Computed values

We ran PBE+D4 on the (101) surface plane of theta-Al₂Cu (I4/mcm) (5.6 Å slab) and found that its work function is 4.6 eV. We ran LDA on the (110) surface plane of chromium tetraboride (Immm) (9.7 Å slab) (remark: doubtful) and found that its work function is 5.5 eV. In the lab, PtSn4 (orthorhombic PtSn4, Ccce) shows a work function of 4.7 eV (film, (010) face, photoemission secondary electron cut-off). We ran PBE on the (001) surface plane of PtSn₄ (Ccce) (6.4 Å slab) and found that its work function is 4.2 eV. Experimentally, S (Fddd) has a work function of 5.4 eV. When the (001) surface plane of sulfur (Cmmm) (15.5 Å slab) is calculated with PBE+D3(BJ), the work function is 5.4 eV. In experiments on NiSi (Pnma), the work function is 4.84 eV. When the (001) surface plane of B20 nickel monosilicide (13.4 Å slab) is calculated with PBEsol, the work function is 4.7 eV. When the (010) surface plane of TiMo₂ (P2₁/m) (4.4 Å slab) is calculated with PBEsol, the work function is 4.5 eV. We ran PBE on the (010) surface plane of CoFe (Imma) (7.9 Å slab) and found that its work function is 4.0 eV. We ran PBE on a (001) film of In (about 13 Å thick, with Zn for the outermost In) and found that its work function is 3.9 eV. We ran r2SCAN on the (010) surface of Co4HfZrSi4 (C2/m) (5.5 Å film) and found that its work function is 4.5 eV. We ran WC on the (11-20) surface of CuCrS2 (R3m) (6.9 Å film) and found that its work function is 4.8 eV. We ran PBEsol on the (010) surface plane of ordered Hf₀.₅Zr₀.₅H₂ (C2/m) (7.0 Å slab) and found that its work function is 2.3 eV. We ran r2SCAN on the (110) surface of Ta3Ti (Fm-3m) (9.3 Å film) and found that its work function is 4.8 eV. When a (11-20) film of NbN (about 7 Å thick) is calculated with HSE06 (remark: doubtful: this k-mesh is coarse for a metal), the work function is 4.1 eV. We ran PBE on the (010) surface of CoCuGaAs (Pmn21) (5.8 Å film) and found that its work function is 4.4 eV. We ran r2SCAN on the (111) surface plane of L12 La₃In (Pm3̄m) (8.8 Å slab) and found that its work function is 3.1 eV. We ran PBE+D3(BJ) on the (001) surface of AuCu2Sn (Cmcm) (4.4 Å film) and found that its work function is 4.3 eV.